MoRh2Zn (space group #123) by DFT-PBEsol => volume per atom 13.7 Å3/atom
fergusonite lutetium tantalate (space group #15), -2.4% biaxial strain in the (001) plane by PET-MAD-S 1.6 (machine-learned potential) => volume per atom 11.5 Å3/atom [measured: unstrained LuTaO4 (P2/c): volume = 11.92 Å³/atom (diffraction)]
Ta2Ge (space group #140) by DFT (LDA) => volume per atom 16.2 Å3/atom
ScAgS2 (space group #156) by DFT-PBEsol => volume per atom 20.1 Å3/atom
Al5SbAs4 (space group Immm) by DFT-PBEsol => volume per atom 19.0 Å3/atom
SrCdIn2Ge (space group I4mm) by DFT (LDA) => volume per atom 24.9 Å3/atom
InAlPAs (space group #25), -1.5% uniaxial strain along [001] by DFT-HSE06 => volume per atom 24.1 Å3/atom
HfTaTi2N4 (space group #139) by PET-OMAD-S (machine-learned potential) => volume per atom 10.2 Å3/atom
lithium zinc phosphate (LiZnPO4) (space group #82) by MS-PBEl => volume per atom 12.2 Å3/atom [measured: LiZnPO4 (Cc): volume = 12.02 Å³/atom (diffraction)]
tellurium dioxide (TeO2) (space group #5) by DFT-PBEsol => volume per atom 14.9 Å3/atom [measured: TeO2 (P41212): volume = 14.66 Å³/atom (diffraction)]
TiV2C2 (space group R-3m) by DFT-HSE06 => volume per atom 10.3 Å3/atom
BaAgAuSiSe4 (space group #5) by DFT-PBEsol => volume per atom 25.8 Å3/atom
K2SrMg2S4 (space group #12) by MACE-MPA-0 (machine-learned potential) => volume per atom 28.0 Å3/atom
Co4Zn (space group #87), at 8 GPa by DFT-PBEsol => volume per atom 10.4 Å3/atom
HfTiC2 (space group #59) by r2SCAN+SOC => volume per atom 11.3 Å3/atom
InAuCu2Sn8 (space group #139) by SevenNet-l3i5 (machine-learned potential) => volume per atom 25.7 Å3/atom